Task: estimate the HSE06 result for LiNbIrAl (P4̄2m, no. 111) (biaxial ε∥ = -1.6%, (100) plane).
Answer: calculated E_gap 0.00 eV

Q: What does AM05 give for PdNi₂In (I4̄m2, no. 119)?
A: The calculated E_gap is 0.00 eV.

Q: What does PBEsol give for cubic perovskite strontium ferrate(IV) (up-up-down spin configuration)?
A: The calculated E_gap is 0.00 eV.
In the lab, SrFeO3 (Pm-3m) shows a band gap of 0.0 eV (film, ellipsometry).

Q: What does HSE06 give for PuSb (plutonium monoantimonide) (Fm3̄m, no. 225)?
A: The calculated E_gap is 0.00 eV.